DFT results

N12 gives RuPtGaAl (F-43m) a single-crystal elastic constant C44 of 86.14 GPa, a polycrystalline Poisson's ratio ν (Hill average) of 0.364, a longitudinal wave velocity of the polycrystalline aggregate of 4.959 km/s, a transverse acoustic velocity v$_T$ in polycrystalline form of 2.289 km/s and a Debye temperature (elastic) of 320.8 K. PBEsol predicts that GeNi$_2$O$_4$ (Fd-3m, no. 227) ((001)-plane biaxial strain: +1%) has a highest spin moment of any atom of 1.562 μB, an energy difference ΔE with respect to the unstrained lattice of 1.771 meV atom⁻¹ and a mean in-plane stress (negative in compression) of 2.840 GPa. Experiment gives unstrained GeNi2O4 (spinel, Fd-3m) an ordered moment of 2.2 μB (for Ni, neutron diffraction). PET-OMAD-S (machine-learned potential) gives Al$_2$FH$_5$ (C2, no. 5) an arithmetic mean of the Voigt and Reuss shear moduli of 42.66 GPa, a modulus of elasticity (Hill average) of 87.90 GPa, a highest Γ-point phonon frequency of the simulation cell of 1948 cm^-1, a mixing energy relative to AlH$_3$ and AlF$_3$ in the R-3c structure of 27.93 meV atom⁻¹, a polycrystalline Poisson's ratio ν (Hill average) of 0.030 and a longitudinal wave velocity of the polycrystalline aggregate of 6.926 km/s. PBEsol gives HfVW2 (F-43m) an average DOS within approximately ±0.2 eV of the Fermi level of 1.195 states/eV per atom, an average band velocity magnitude at E$_F$ of 4.877 10⁵ m/s, an arithmetic mean of the Voigt and Reuss shear moduli of 73.56 GPa, a modulus of elasticity (Hill average) of 198.7 GPa, a single-crystal elastic constant C11 of 336.7 GPa and a single-crystal elastic constant C12 of 164.2 GPa. BEEF-vdW predicts that Pt$_4$Ti$_3$ (I4/mmm, no. 139) has a volume of 16.3 Å^3/atom. r²SCAN+rVV10 gives CoGeTa (P4/nmm, no. 129) a formation energy per atom of -0.34 eV/atom. HSEsol gives AlCLu$_3$ (Pm-3m, no. 221) (in the Y$_3$AlC lattice) a frequency of the lowest Γ-point optical mode (negative values denote imaginary frequencies) of 84.11 cm^-1. r2SCAN predicts that AlLiTe$_2$ (P3m1, no. 156) has a highest Γ-point phonon frequency of the simulation cell of 361.4 cm^-1. PBEsol+DMFT predicts that Br$_6$MnSn (R-3, no. 148) has a maximum PM-phase persistent d-shell moment of 4.828 μB and a maximum short-time (τ = 0) d-shell moment of 4.846 μB. rSCAN gives Al$_2$MoPt (P4/mmm, no. 123) (under biaxial strain of -3% in the (001) plane, other dimensions fixed) an average DOS within approximately ±0.2 eV of the Fermi level of 0.657 states/eV per atom, an average band velocity magnitude at E$_F$ of 3.345 10⁵ m/s, an energy difference ΔE with respect to the unstrained lattice of 37.34 meV atom⁻¹ and a mean in-plane stress (negative in compression) of -14.58 GPa. HSE06 predicts that ordered Sc$_{0.5}$In$_{0.5}$N (P4/nmm, no. 129) has a volume of 12.0 Å^3/atom. PBEsol predicts that Li$_2$Na$_2$S$_3$SeZr (P1, no. 1) (remark: doubtful: it relaxed to a cell whose proportions differ from the given one's by over 8%) has a formation energy per atom of -1.22 eV/atom. HSE12s gives Al$_2$Cu$_2$NiRhTa$_2$ (P-4m2, no. 115) a volume of 13.9 Å^3/atom. HSE06 predicts that Mg$_3$N$_2$ (R-3c, no. 167) (P = 4 GPa) has a theoretical band gap of 2.54 eV. Measurements on Mg3N2 (Ia-3) at ambient pressure find a band gap of 2.8 eV. CHGNet 0.3.0 (machine-learned potential) predicts that BeS$_3$Zn$_2$ (P3m1, no. 156) (P = 1 GPa) has a volume of 18.2 Å^3/atom. r²SCAN+SOC predicts that IrPtRh$_2$ (I-4m2, no. 119) has a formation energy per atom of -0.01 eV/atom. HISS predicts that ordered Cd$_{0.8}$Hg$_{0.2}$S$_{0.2}$Te$_{0.8}$ (R3m, no. 160) has an electron band mass of 0.10 m0. B3LYP gives CsIrS2 (P63/mmc) a volume of 23.5 Å^3/atom. PBEsol gives CaSb2TiO6 (R3) an ε(0) of 17.7. PBEsol gives Ba$_2$FeO$_6$Ta (Fm-3m, no. 225) (in the Ba$_2$AlTaO$_6$ lattice) (remark: without LO-TO splitting) a highest Γ-point phonon frequency of 804 cm^-1. r2SCAN predicts that GeHfN$_4$Sn$_2$ (Cm, no. 8) (+1% axial strain in the [010] direction) has a volume of 15.5 Å^3/atom. evGW@r²SCAN predicts that YHBrI (P63mc) (at 3 GPa) has a theoretical band gap of 5.16 eV. optB88-vdW predicts that Cu$_4$Hg (I4/m, no. 87) (+2% axial strain in the [110] direction) has a theoretical band gap of 0.00 eV. HSE06 gives CuGeP$_3$Si (Cm, no. 8) a volume of 18.6 Å^3/atom.